First-principles data

TiNbC2 [R-3m, no. 166]
functional: r2SCAN meta-GGA
formation energy from the elements: -0.91 eV atom⁻¹

ZrS [P4/nmm, no. 129]
functional: PET-OMAD-S (machine-learned potential)
cell volume per atom: 17.2 Å³/atom
experiment: volume 19.88 Å³/atom (diffraction)